Calculations on ScBi2FeO6 (#146) (+1.2% biaxial strain parallel to (0001)) with PBEsol yield a cell parameter a of 5.712 angstrom, a lattice parameter c of 13.93 angstrom, a volumetric mass density of 7.783 g/cm^3, a nearest-neighbor distance averaged over all atoms of 2.066 angstrom, a minimum first-shell distance around Sc of 2.051 angstrom and a longest Sc bond length in the first coordination shell of 2.191 angstrom.

With mBJ, we obtain for Sc2HfGeO7 (Cmc21) a conduction-band effective mass of 3.81 m₀.

Calculations on GaSn11 (#8) (-2.4% biaxial strain parallel to (001)) with PBEsol yield a D(E) averaged from about 0.4 eV below to about 0.4 eV above EF of 0.464 states/eV per atom and an average of the two in-plane principal stresses (tension taken as positive) of -2.075 GPa.

Calculations on SnSi2Ge3 (#119) (+3% biaxial strain parallel to (001)) with PBEsol yield a lowest optical-branch frequency at the BZ center (negative for an imaginary mode) of 61.22 1/cm.

Measurements on CrN (Fm-3m) find a volume of 8.92 Å³/atom (diffraction). With PBEsol, we obtain for rock salt chromium nitride (#225) (remark: not the ground state) a mean atomic volume of 8.3 Å³ per atom.

With MACE-MPA-0 (machine-learned potential), we obtain for Ge2SiN4 (#11) (+1% biaxial strain parallel to (001)) a mean atomic volume of 12.1 Å³ per atom.

Calculations on Li16Ta2N8O (R-3) with PBE yield an E_form of -0.95 eV atom⁻¹.

With PBE+D3(BJ), we obtain for niobium disulfide (#164) a mean atomic volume of 18.2 Å³ per atom.

Calculations on CoPdSi2 (P21) (-1.5% biaxial strain in the (001) plane) with PBE+rVV10L yield a D(E) averaged from about 0.2 eV below to about 0.2 eV above EF of 0.412 states/eV per atom.

With LAK, we obtain for Mo3Ir3Ge2Si (P-6) (remark: doubtful: it includes the strain energy of another functional's geometry) an E_form of -0.23 eV atom⁻¹.

As measured, unstrained TiO2 (anatase, I41/amd) has a smallest direct gap of 3.5 eV. Calculations on titanium dioxide (#227) (+2.4% biaxial strain parallel to (001)) with AM05 yield a calculated direct gap Eg,dir of 3.174 eV.

With WC, we obtain for TaNbN2 (#187) (-2% uniaxial deformation along [0001]) (remark: doubtful) a D(E) averaged from about 0.2 eV below to about 0.2 eV above EF of 0.086 states/eV per atom.

With optB88-vdW, we obtain for Bi3SbTe6 (#6) (+1.2% uniaxial deformation along [100]) a calculated direct gap Eg,dir of 0.345 eV.

Calculations on LiBH8O7 (#2) with MACE-MPA-0+D3(BJ) (machine-learned potential) (remark: without LO-TO splitting) yield a maximum zone-center phonon frequency (no LO-TO splitting) of 3655 1/cm.

With PBE+D3(BJ), we obtain for CuBr2 (P4/mmm) a mean Fermi velocity ⟨vF⟩ of 4.661 10⁵ m/s, a second-order elastic constant C11 of 116.1 GPa, a second-order elastic constant C12 of 39.77 GPa, a second-order elastic constant C13 of -1.22 GPa, a second-order elastic constant C33 of 18.54 GPa and a second-order elastic constant C44 of -2.49 GPa.

With PBE, we obtain for Y2TaNbO8 (#5) (+1.5% biaxial strain parallel to (010)) an E(ε) − E(0) of 5.327 meV atom⁻¹ and an average of the two in-plane principal stresses (tension taken as positive) of 4.607 GPa.